Simulation summary

When Ruddlesden-Popper Al2Sm2SrO7 is calculated with r²SCAN, the static relative permittivity is 19.1. In experiments on Al2Sm2SrO7 (alloy, I4/mmm), the static permittivity is 21.3 (microwave dielectric measurement).